When Si2N2O (space group Cmc21) (-4.5% biaxial strain in the (001) plane) is calculated with DFT-PBEsol, the lattice constant a is 8.529 Å, the lattice constant b is 5.272 Å, the lattice constant c is 4.897 Å, the density is 3.022 g/cm³, the mean distance to the nearest neighbour is 1.659 Å and the shortest distance from O to its first shell of neighbours is 1.622 Å. Experiment gives Si2N2O (Cmc21) a = 8.872, b = 5.492, c = 4.849 Å (diffraction, on the paper's own axes). Experiment gives unstrained Si2N2O (sinoite, Cmc21) a density of 2.84 g/cm³. When Li₄Tl₂CS (space group R-3m, No. 166) is calculated with AM05, the density of states within about 0.2 eV of the Fermi level is 0.267 states/eV per atom. When MoWS₄ (space group P-6m2, No. 187) (+2% biaxial strain in the (0001) plane) is calculated with optB88-vdW (remark: without LO-TO splitting), the highest zone-center phonon is 441 cm-1. We ran PBEsol+D3 on rock-salt AgCl (-0.75% uniaxial strain along [110]) and found that its energy relative to the unstrained cell is 0.085 meV/atom and its uniaxial stress, positive in tension is -0.164 GPa. When GeSi4C7 (space group P-6) is calculated with PBE+D3(BJ), the shear modulus (Hill average) is 60.04 GPa, the Young's modulus (Hill average) is 151.1 GPa, the elastic constant C11 is 563.2 GPa, the elastic constant C12 is 196.9 GPa and the elastic constant C13 is 3.07 GPa. When TiWO₅ (space group Pm, No. 6) (at 5 GPa) is calculated with DFT-PBEsol, the longest distance from W to its first shell of neighbours is 2.091 Å and the change in volume is -3.109 %. We ran MACE-MPA-0 (machine-learned potential) on Pb2ZrSnO6 (space group Fm-3m) and found that its volume is 14.4 Å³/atom. When otavite (CdCO3) (space group R-3c) is calculated with HSE06@PBE, the calculated band gap is 4.67 eV. When Na₄Br₃Cl (space group Pm-3m, No. 221) is calculated with optB88-vdW, the hole mass (harmonic mean over directions) is 1.066 m_e. When Cs₄PtPdF₁₂ (space group R-3m, No. 166) is calculated with PET-MAD-S 1.6 (machine-learned potential), the lowest optical phonon at the zone centre (negative if imaginary) is 39.85 cm⁻¹. When a nanosheet of WMoS₂Se₂ (+0.8% biaxial strain in its plane) is calculated with hybrid DFT (HSE06) (remark: doubtful), the electron affinity is 3.74 eV. We ran DFT-PBEsol on Ga₂CS (space group R3m, No. 160) and found that its lattice constant a is 3.504 Å, its lattice constant c is 18.35 Å, its density is 4.684 g/cm³, its mean distance to the nearest neighbour is 2.086 Å, its shortest distance from C to its first shell of neighbours is 1.971 Å and its longest distance from C to its first shell of neighbours is 2.053 Å.